{"formula": "(010)-oriented monoclinic SnSi2CGe2 surface", "sg": "Cm", "case": "7.4 Å film", "xc": "PBEsol+D3(BJ)", "computed smallest direct gap [eV]": 0.380}
{"formula": "(11-20)-oriented hexagonal TiMoN2 surface", "sg": "P-6m2", "case": "7.1 Å film", "xc": "DFT (PBE)", "remark": "doubtful: it includes the strain energy of another functional's geometry", "surface energy [J/m²]": 2.7}
{"formula": "(110)-oriented tetragonal NbAs surface", "sg": "I41md", "case": "4.9 Å film", "xc": "DFT (PBE)", "remark": "doubtful: it includes the strain energy of another functional's geometry", "surface energy [J/m²]": 1.5}
{"formula": "Sn3SSe2", "sg": "P-3m1", "case": "(10-10) surface, 14.4 Å film", "xc": "MACE-MPA-0 (machine-learned potential)", "surface energy [J/m²]": 0.2}
{"formula": "(001)-oriented MnP-type PdSi surface", "sg": "Pnma", "case": "6.1 Å film", "xc": "DFT (LDA)", "work function [eV]": 4.8}
{"formula": "(10-10)-oriented wurtzite GaP surface", "case": "6.6 Å film", "xc": "HSE06@PBE", "computed band gap [eV]": 2.2, "experimental value": "GaP (P63mc): band gap 2.19 eV (nanostructure, film, 10 K, photoluminescence excitation)"}
{"formula": "tetragonal NiRuAl2", "sg": "P4/mmm", "xc": "DFT (PBEsol)", "density [g/cm³]": 7.125, "mean distance to the nearest neighbour [Å]": 2.530, "mean distance from Ru to its 8 nearest neighbours [Å]": 2.530, "mean distance from Ni to its 8 nearest neighbours [Å]": 2.530}
{"formula": "CuO", "sg": "P42/mmc", "case": "(101) surface, 7.7 Å film", "xc": "PBE+D3(BJ)", "work function [eV]": 5.4, "experimental value": "CuO (C2/c): work function 5.34 eV (photoelectric threshold of semiconductor, surface possibly not fully clean)"}
{"formula": "SnSiO4", "case": "film, in (100) orientation,, about 9 Å thick (on the ordered crystal's own axes)", "xc": "r2SCAN+rVV10", "ionization potential [eV]": 7.8}
{"formula": "rhombohedral WSSe", "sg": "R3m", "case": "2D sheet, 4 layers", "xc": "PBE+D3(BJ)", "remark": "doubtful", "work function [eV]": 5.6}
{"formula": "(001)-oriented rock-salt NaH surface", "case": "16.8 Å film", "xc": "WC", "ionization potential [eV]": 4.2}
{"formula": "monoclinic ScInGa2N4", "sg": "Pm", "xc": "DFT (PBE)", "mean distance from Ga to its 4 nearest neighbours [Å]": 1.996}
{"formula": "PbSnSeTe", "sg": "R3m", "case": "(11-20) surface, 4.4 Å film", "xc": "SCAN", "electron affinity [eV]": 3.5}
{"formula": "B6C3SeS2", "case": "2D sheet", "xc": "hybrid DFT (HSE06)", "remark": "doubtful", "electron affinity [eV]": 3.1}
{"formula": "Ru2Pt", "sg": "C2/m", "case": "(110) surface, 7.8 Å film", "xc": "DFT (PBEsol)", "work function [eV]": 4.7}
{"formula": "(11-20)-oriented rhombohedral Zn5Se4Te surface", "sg": "R3m", "case": "8.0 Å film", "xc": "SCAN", "computed smallest direct gap [eV]": 2.307}